{"compound": "α-ThC₂", "space_group": "C2/c, monoclinic", "experimental value": "volume 14.69 Å³/atom (diffraction)", "method": "r²SCAN0", "volume [Å3/atom]": 15.6}
{"compound": "hexagonal Lu", "space_group": "P6₃/mmc, hexagonal", "experimental value": "volume 29.69 Å³/atom (diffraction)", "method": "r²SCAN0", "volume [Å3/atom]": 30.4}